Computed values

Calculations on LuCoH$_{6}$ (lutetium cobalt hydride) [R$\bar{3}$m, rhombohedral] with DD-RSH-CAM yield a theoretical smallest direct gap of 3.464 eV.
With HSE, we obtain for Ba$_{2}$Tl$_{2}$O$_{5}$ (barium thallium oxide) [Ima2, orthorhombic] ((001) in-plane biaxial strain of +1.2%) a volume of 18.3 Å³/atom. Experimentally, unstrained Ba2Tl2O5 (Pnma) has a volume of 18.17 Å³/atom (diffraction).